compound & space group & case & experiment & theory & remark & result \\
\hline
Pb2Sn2HgS5 & Cm & +1.5% biaxial strain in the (001) plane & - & HSEsol & - & computed direct band gap 1.028 eV \\
Li2MgZrSeS3 & Pm & - & - & DFT (LDA) & - & computed VBM–CBM gap 0.53 eV \\
Mo1 Ta6 W1 & I4/mmm, no. 139 & +0.5% biaxial strain in the (110) plane & - & DFT-r2SCAN & - & atomic volume 17.5 A^3/atom \\
S (elemental sulfur) & P2$_{1}$/c, no. 14 & - & - & r²SCAN+D3(BJ) & doubtful & orientationally averaged effective hole mass (harmonic average) 1.612 m_0 \\
Co7 Cu1 Ni2 & P3m1, no. 156 & -3.6% uniaxial strain along [0001], other dimensions held & - & CHGNet 0.3.0 (machine-learned potential) & - & ΔE vs. the undeformed cell 11.02 meV per atom; axial stress under uniaxial loading (tensile positive) -10.20 GPa \\
Mn1 Rh2 Y1 & Pmmm, no. 47 & - & - & PBEsol+DMFT & - & long-time d-shell moment in the paramagnet (maximum over sites) 4.011 Bohr magnetons; largest instantaneous d-electron local moment 4.104 Bohr magnetons \\
As1 Ga1 S4 & I-4, no. 82 & - & - & DFT-PBEsol & - & ΔE$_{f}$ -0.27 eV per atom \\
Co2 Fe1 Pb1 & Fm-3m, no. 225 & - & - & WC & doubtful: it includes the strain energy of another functional's geometry & ΔE$_{f}$ 0.33 eV per atom \\
Ag2 Se3 Si1 & P2$_{1}$/c, no. 14 & - & - & DFT-r2SCAN & - & CBM effective mass 0.17 m_0 \\
Al4 Co1 Nb2 & Cm, no. 8 & spins alternating (010) planes & - & r²SCAN+rVV10 & doubtful: it includes the strain energy of another functional's geometry & total energy with respect to the ferromagnetically initialised solution -9.95 meV per Co atom \\
Ca2 Fe1 Mo1 O6 & P4/mmm, no. 123 & - & Ca2 Fe1 Mo1 O6 (P21/c): net moment 0.36 μB/atom (give or take 0.1, with Fe on 4% of the Mo sites, at 5 K, by SQUID magnetometry, on a polycrystal) & DFT-r2SCAN & doubtful & net spin moment 0.38 Bohr magnetons per atom \\
NiPtSi2 & Pmc21 & - & - & PBEsol+DMFT & - & long-time d-shell moment in the paramagnet (maximum over sites) 0.014 Bohr magnetons; largest instantaneous d-electron local moment 0.972 Bohr magnetons; QP mass enhancement 1.062 \\
Li4 Mn1 Te4 & I-42m, no. 121 & - & - & DFT-HSE06 & - & ΔE$_{f}$ -0.70 eV per atom \\
Au1 Mn2 Ni2 & P4/mbm, no. 127 & on the lattice of Ti2Ni2Au & - & DFT-r2SCAN & - & DOS within ~0.2 eV of E$_{F}$ 0.500 states/eV per atom; spin polarization near E$_{F}$ -33.15 %; maximum atom-resolved spin moment 3.866 Bohr magnetons \\
C$_{4}$H$_{8}$N$_{2}$O$_{2}$Se & P-1, no. 2 & at 3 GPa & - & rVV10 & - & atomic volume 8.5 A^3/atom \\
BaIrIn2 & Cmcm & at 3 GPa & - & DFT-PBEsol & - & DOS within ~0.2 eV of E$_{F}$ 0.423 states/eV per atom \\
CS$_{2}$ (carbon bisulfide) & P4$_{2}$/mnm, no. 136 & - & - & M08-SO & - & computed VBM–CBM gap 6.18 eV \\
Co2 Ni2 Ru1 Si10 & R3m, no. 160 & at 3 GPa & - & PET-OMat-S (machine-learned potential) & - & atomic volume 13.2 A^3/atom \\
Cr1 N4 Ti1 Zr2 & Imma, no. 74 & - & - & DFT-PBEsol & - & DOS within ~0.4 eV of E$_{F}$ 0.444 states/eV per atom; spin polarization near E$_{F}$ -2.14 %; maximum atom-resolved spin moment 1.686 Bohr magnetons \\
O6 Pb1 Sn2 Zr1 & P4mm, no. 99 & at 7.5 GPa & - & HSE12 & - & computed VBM–CBM gap 3.02 eV \\
Co1 Fe5 Ni3 Pt1 & P4mm, no. 99 & - & - & DFT-PBEsol & - & unit-cell edge length a 2.557 angstrom; c 17.41 angstrom; crystal density 10.34 g/cm^3; mean nearest-neighbour (NN) spacing 2.479 angstrom; shortest Fe–neighbor distance in the first coordination shell 2.444 angstrom; longest Fe–neighbour distance in the first coordination sphere 2.658 angstrom \\
Pb3 S4 Se2 Sn3 & P3m1, no. 156 & -2% uniaxial strain along [11-20] & - & DFT (LDA) & doubtful: the cells may differ in a second way, such as a distortion that only some of them made, so their differences needn't come from the stated change & computed direct band gap 0.225 eV \\
B4 Ru1 U1 & Cmmm, no. 65 & +3% uniaxial strain along [001] & - & DFT-HSE06 & - & computed VBM–CBM gap 0.00 eV \\
Co8 Nb1 Ta2 W1 & P-4m2, no. 115 & - & - & SevenNet-0 (machine-learned potential) & - & Voigt–Reuss–Hill shear modulus 55.58 GPa; Young's modulus (Voigt–Reuss–Hill average) 153.8 GPa; C$_{11}$ 300.0 GPa; C$_{12}$ 170.1 GPa; C$_{13}$ 192.4 GPa; C$_{33}$ 276.0 GPa \\
Si1 Sn1 & Fm-3m, no. 225 & - & - & DFT-PBEsol & - & ΔE$_{f}$ 0.26 eV per atom \\
Na3AlF6 & I4/mmm & at 10 GPa & Na3AlF6 (cryolite) at ambient pressure: refractive index 1.339 (at 589 nm, single listed value) & HSE06+BSE & - & E$_{B}$ of the lowest-lying direct exciton 1.845 eV; energy of the lowest optically active exciton 6.514 eV; index of refraction at 589 nm (excitons included) 1.386 \\
Ag1 F2 H1 & R-3m, no. 166 & - & - & PET-MAD-S 1.6 (machine-learned potential) & - & lowest optical phonon frequency at Γ (imaginary shown as negative) 114.2 1/cm \\
C7H3F2N & P21/m & at 4 GPa & - & rVV10 & doubtful & CBM effective mass 1.95 m_0 \\
Sb3 Sn1 & R-3m, no. 166 & - & - & MS2 & - & DOS within ~0.2 eV of E$_{F}$ 0.373 states/eV per atom \\
ZnAl$_{2}$O$_{4}$ (zinc aluminate) & P-42m, no. 111 & on the lattice of CdAl2O4 & unstrained ZnAl2O4 (gahnite, Fd-3m): shear modulus 95.1 GPa (Voigt-Reuss-Hill average, Brillouin scattering); unstrained ZnAl2O4 (spinel, Fd-3m): Young's modulus 242 GPa (ceramic, fully dense) & MACE-MPA-0 (machine-learned potential) & - & Voigt–Reuss–Hill shear modulus 45.42 GPa; Young's modulus (Voigt–Reuss–Hill average) 112.5 GPa; C$_{11}$ 115.3 GPa; C$_{12}$ 80.75 GPa; C$_{13}$ 31.60 GPa; C$_{33}$ 130.2 GPa \\
CrAg3Te4 & P-42m & - & - & PET-OMat-S (machine-learned potential) & - & atomic volume 28.8 A^3/atom \\
C2H8MgN2O4S2 & P21/c & - & a = 7.869, c = 7.488 Å (diffraction, on the paper's own axes) & HSE06+D3 & - & unit-cell edge length a 7.827 angstrom; cell length b 9.011 angstrom; c 7.287 angstrom; crystal density 1.503 g/cm^3; mean nearest-neighbour (NN) spacing 1.142 angstrom; lattice angle β of the conventional cell 114.0 ° \\